Computed values

| Formula | Space group | Case | Functional | V/N [Å3/atom] | measured |
|---|---|---|---|---|---|
| Cu2ZrP2 | P-3m1 | - | WC | 15.1 | - |
| GaAlP2 | P-4m2 | pressure: 4.5 GPa | PET-MAD-S 1.6 (machine-learned potential) | 19.4 | - |
| In5P2As3 | C2 | - | GFN1-xTB (tight binding) | 27.4 | - |
| Cu2O | Pn-3m | - | LDA+U | 11.9 | volume = 12.96 Å³/atom (diffraction) |
| rutile GeO2 | P42/mnm | -2% uniaxial strain along [110] | r2SCAN | 9.2 | unstrained GeO2 (P42/mnm): volume = 9.26 Å³/atom (diffraction) |
| In2AlAsSb2 | P3m1 | - | PET-OMat-S (machine-learned potential) | 32.0 | - |
| TiSi2C3 | P3m1 | - | r2SCAN | 11.2 | - |
| Y2IrAgC | P4/mmm | - | rMS-RPBEl | 19.5 | - |
| Cd4HgSeTe4 | I-4 | -1.2% [110] uniaxial strain | r2SCAN0+SOC | 33.2 | - |
| A15 trivanadium silicide | - | +1.6% [111] uniaxial strain | MACE-MPA-0 (machine-learned potential) | 12.8 | unstrained V3Si (Pm-3n): volume = 13.30 Å³/atom (diffraction) |
| InGa2 | Fd-3m | - | MS-B86bl | 20.9 | - |
| WSTe | R3m | -1% biaxial strain in the (0001) plane | PET-MAD-S 1.6+D3(BJ) (machine-learned potential) | 20.8 | - |
| W2VSi6 | Fmmm | - | r2SCAN | 13.2 | - |
| AlBP2 | P3m1 | pressure: 3 GPa | PET-OMAD-S (machine-learned potential) | 15.3 | - |
| Ti2V2C3N | Cmmm | - | HSE12s | 9.2 | - |
| InAlN2 | P3m1 | - | PBEsol | 12.9 | - |
| HfNiSi4 | R-3m | - | PET-OMat-S (machine-learned potential) | 15.7 | - |
| PtSi (platinum silicide) | P4/nmm | - | OFR2 | 14.5 | PtSi (Pnma): volume = 14.79 Å³/atom (diffraction) |
| MgTaRuIr | F-43m | - | HSEsol | 14.7 | - |
| LiPd2Si | Fm-3m | - | SCAN | 12.6 | - |
| Sc5Nb2O12 | C2/m | (100) in-plane biaxial strain of -0.5% | HSE06 | 11.4 | - |
| MgTiCuZn | F-43m | pressure: 20 GPa | PET-OMat-S (machine-learned potential) | 13.2 | - |
| NaLi2F3 | I4/mmm | - | PBEsol | 10.6 | - |
| HfTiMoPt | I4/mmm | - | rev-vdW-DF2 | 16.8 | - |
| Sc2GeTe | P6_3/mmc | - | HSE06 | 23.3 | - |
| Ni6BSn2 | Fm-3m | - | GAM | 12.2 | - |
| Zr2TiAu | P4/mmm | - | optB86b-vdW | 19.7 | - |
| ZrNi2Si2 | I4/mmm | at 7.5 GPa | PET-OMAD-S (machine-learned potential) | 12.9 | ZrNi2Si2 (I4/mmm) at ambient pressure: volume = 13.61 Å³/atom (diffraction) |
| MgSc2Ga | P4/mmm | - | PBEsol | 19.8 | - |
| Ag2HgPbS2Te2 | Fmm2 | - | HSE12+SOC | 29.7 | - |
| V2NiPt2Pd | Pmm2 | - | r2SCAN | 13.6 | - |
| Mo3N2 | R-3c | - | HSE06 | 11.1 | - |